Cu2CrScO4 (C2/m); mBEEF (remark: doubtful: it includes the strain energy of another functional's geometry); E_form -2.14 eV per atom
hexagonal lanthana (P-3m1); PET-OMAD-S (machine-learned potential) (remark: doubtful: it relaxed to a cell whose proportions differ from the given one's by over 8%); bulk modulus 148 GPa; vs lab value: bulk modulus 113 GPa (powder, high-pressure equation of state)
Al2CO (P-4m2); PBEsol; volume 11.1 Å³ per atom
KMgTeI (P3m1); PBEsol; volume 37.4 Å³ per atom
CaHfO3 (R-3); PBEsol+U; calculated electronic band gap 5.01 eV
wurtzite boron phosphide (P6_3mc), +1.6% uniaxial strain along [11-20], other dimensions held; r2SCAN; nearest-neighbor distance averaged over all atoms 1.961 Å; shortest center-to-vertex distance in the B coordination polyhedron 1.961 Å; longest B bond length in the first coordination shell 1.982 Å
YPd (Cmcm); PET-MAD-S 1.6 (machine-learned potential); lowest Γ-point phonon frequency excluding acoustic modes (imaginary reported as negative) 93.69 cm⁻¹
CdHgZn3Se5 (R3m); r2SCAN; conduction-band effective mass 0.08 m₀
Li2CdBr4 (P-42m); r2SCAN+D3(BJ)-ATM; conduction-band effective mass 0.36 m₀
InAl3As2Sb2 (R3m); r2SCAN; lowest Γ-point phonon frequency excluding acoustic modes (imaginary reported as negative) 40.96 cm⁻¹
HfTaCd (P4/nmm); r2SCAN; density of electronic states g(E) within roughly 0.2 eV on either side of the Fermi level 0.638 states/eV per atom; free-carrier plasma energy averaged over all directions 3.901 eV; Drude ħω_p (ab-plane component) 4.431 eV; Drude plasma frequency for light polarized along c 2.529 eV; (ρλ)_avg over directions 15.33 10⁻¹⁶ Ω m²; ρλ figure of merit for basal-plane transport 11.81 10⁻¹⁶ Ω m²
barium bromoiodide (F-43m); r2SCAN+D3(BJ); volume 42.6 Å³ per atom
Cd3Zn3S2Se4 (P3m1), +1.6% uniaxial strain along [1-100]; PBEsol (remark: without LO-TO splitting); highest Γ-point phonon frequency 315 cm⁻¹
FrCsAgGaCl6 (F-43m); r2SCAN (remark: doubtful); harmonic mean of the directional hole effective masses 0.764 m₀
CdSiN2 (I-42d); r2SCAN; unit cell dimension a 4.801 Å; unit-cell edge length c 8.165 Å; crystal density 5.947 g cm⁻³; nearest-neighbor distance averaged over all atoms 1.880 Å; shortest center-to-vertex distance in the Cd coordination polyhedron 2.279 Å; longest Cd bond length in the first coordination shell 2.279 Å
Ti2VSi2 (P4/mbm), -1% uniaxial strain along [110]; HSE06; density of electronic states g(E) within roughly 0.2 eV on either side of the Fermi level 0.338 states/eV per atom; elastic strain energy 1.320 meV atom⁻¹; applied uniaxial stress (σ > 0 for tension) -3.002 GPa
Ta4Nb5 (P-3m1); r2SCAN; ρ(300 K) 23.7 μΩ-cm
Ti6AlIn2N3 (C2/m); SG4; calculated electronic band gap 0.00 eV
cubic barium disilicide, +1% uniaxial strain along [001]; r2SCAN; calculated electronic band gap 0.15 eV; vs lab value: unstrained BaSi2 (orthorhombic, BaSi2 type, Pnma): band gap 1.3 eV (300 K, indirect; one of two listed values)
Hf2Mn (I4/mmm); AM05 (remark: without LO-TO splitting); highest Γ-point phonon frequency 185 cm⁻¹
YGe2 (P2_1/m); MACE-MPA-0 (machine-learned potential); volume 21.8 Å³ per atom
La4Pd3O8 (I4/mmm), +0.8% biaxial strain in the (001) plane; PBEsol; lowest Γ-point phonon frequency excluding acoustic modes (imaginary reported as negative) 10.17 cm⁻¹
aluminum antimonide (Pa-3); MS1; volume 27.1 Å³ per atom; vs lab value: AlSb (F-43m): volume 28.86 Å³/atom (diffraction)
CoTe5 (P2/m), at 3 GPa; HSE06 (remark: without LO-TO splitting); highest Γ-point phonon frequency 245 cm⁻¹
Ti2PdCu (P4/mmm); PBEsol (remark: without LO-TO splitting); highest Γ-point phonon frequency 284 cm⁻¹
Ti6ZnSn2 (P-62m); PET-MAD-S 1.6 (machine-learned potential) (remark: doubtful: it relaxed to a cell whose proportions differ from the given one's by over 8%; without LO-TO splitting); highest Γ-point phonon frequency 286 cm⁻¹
LaAuInGa2 (Imm2); BLYP; density of electronic states g(E) within roughly 0.2 eV on either side of the Fermi level 0.416 states/eV per atom
GeS2 (P42/nmc); r2SCAN+rVV10; volume 22.1 Å³ per atom; vs lab value: GeS2 (I-42d): volume 22.88 Å³/atom (diffraction)
TiSnPtSe6 (P3m1); optB88-vdW; density of electronic states g(E) within roughly 0.2 eV on either side of the Fermi level 0.245 states/eV per atom
NaLiMg2B2N4 (C222); BLYP; bulk modulus 72 GPa
Sr4As2ClBr (P2/m), -1% biaxial strain in the (100) plane; PBEsol; lowest Γ-point phonon frequency excluding acoustic modes (imaginary reported as negative) 54.66 cm⁻¹
In6AsSb5 (P3m1); PET-OMAD-S (machine-learned potential); E_form -0.08 eV per atom